Computed values

CaAu6Ga2 (space group P-31m), neutral Ga interstitial, 27-atom cell, from the pure elements
functional: HSE
remark: doubtful: it includes the strain energy of another functional's geometry
ΔE_f: -0.1 eV

CoSbS (space group P21/c)
functional: HSE
remark: doubtful
theoretical energy gap: 0.6 eV
observed: CoSbS (Pbca): band gap 0.62 eV (single crystal, 10 K, absorption edge in optical conductivity)

Ca2CuN2 (space group I4/mmm), Cd substituting for Cu, 1 in 9
functional: rev-vdW-DF2
electronic density of states near the Fermi level (within about 0.4 eV): 0.569 states/eV per atom

HgNaSe (space group C2/m)
functional: PET-OMat-S (machine-learned potential)
formation enthalpy: -0.6 eV atom⁻¹

Ge4SSeTe2 (space group R3m), Bi incorporated on the Te sublattice (site 1 of 2), sublattice concentration 1/8
functional: HSE
theoretical largest spacing between adjacent energy levels near the Fermi level: 0.279 eV
theoretical occupied-unoccupied gap: 0.000 eV

LaPd4Zn (space group Cmmm), neutral La interstitial, 36-atom cell
functional: r²SCAN
electronic density of states near the Fermi level (within about 0.4 eV): 0.366 states/eV per atom

Ni2YCaAs2 (space group P-3m1)
functional: HSE12s
electronic density of states near the Fermi level (within about 0.4 eV): 0.237 states/eV per atom

Hf2ZnIn (space group P4/mmm), (110) surface, 10.7 Å film
functional: HISS
remark: doubtful: it includes the strain energy of another functional's geometry
surface energy γ: 1.6 J m-2

L12 TiPd3 (space group Pm-3m), Mn substituting for Ti, 1 in 8
functional: HSE12s
electronic density of states near the Fermi level (within about 0.4 eV): 0.146 states/eV per atom
spin polarization ratio near the Fermi energy: -0.37 %
net μ_spin per cell: 4.748 μ_B
maximum atom-resolved spin moment: 4.645 μ_B

Ga2Li10SeS7 (space group P-1), pair arrangement: intermediate
functional: GGA-PBEsol
theoretical largest spacing between adjacent energy levels near the Fermi level: 2.617 eV
theoretical occupied-unoccupied gap: 2.617 eV

Sc3Y5As8 (space group R-3m), neutral Y on the Sc site, 32-atom host supercell, chemical potentials taken from the elemental phases
functional: PET-MAD-S 1.6 (machine-learned potential)
ΔE_f: -0.5 eV

NaCdAs (space group F-43m), (110) surface, 4.6 Å film
functional: HSE
electron affinity (EA): 2.6 eV

Ni4ZrHf2Si4 (space group C2/m)
functional: HSE12s
electronic density of states near the Fermi level (within about 0.4 eV): 0.257 states/eV per atom

Cu2Ir (space group P-3m1), Ag incorporated on the Cu sublattice, sublattice concentration 1/18
functional: r²SCAN
substitutional energy: 0.5 eV

In4AgCu3Zr4Mg4 (space group P-43m)
functional: BEEF-vdW
remark: doubtful
electronic density of states near the Fermi level (within about 0.4 eV): 0.568 states/eV per atom

GaHg2CuSe4 (space group I-4), Sn incorporated on the Ga sublattice, sublattice concentration 1/5
functional: GGA-PBEsol
theoretical occupied-unoccupied gap: 0.000 eV

Ti3NbO8 (space group Immm)
functional: GFN1-xTB (tight binding)
electronic density of states near the Fermi level (within about 0.4 eV): 0.592 states/eV per atom

Pd3Au3Cu2 (space group Immm), (100) surface, 5.9 Å film
functional: r²SCAN
electronic density of states near the Fermi level (within about 0.2 eV): 0.540 states/eV per atom

InSbS3 (space group C2/m), atomically thin sheet, 1 layer thick
functional: HISS
E_vac − E_VBM: 6.5 eV

GaZn2Au (110) surface (space group P4/mmm), t_film = 4.9 Å
functional: GGA-PBEsol
theoretical energy gap: 0.0 eV

Zn4CaSr3O8 (space group Pm)
functional: HSE
theoretical energy gap: 3.8 eV

Al3Ni2Ce (space group P6/mmm)
functional: r²SCAN
electronic density of states near the Fermi level (within about 0.4 eV): 1.238 states/eV per atom

CaPdCuGa (space group R3m), (11-20) surface, 17.1 Å film
functional: rMS-RPBEl
remark: doubtful: it includes the strain energy of another functional's geometry
surface energy γ: 1.0 J m-2

YNi3Cu2 (space group P6/mmm), Al substituting for Ni, 1 in 18
functional: r²SCAN
substitutional energy: -1.0 eV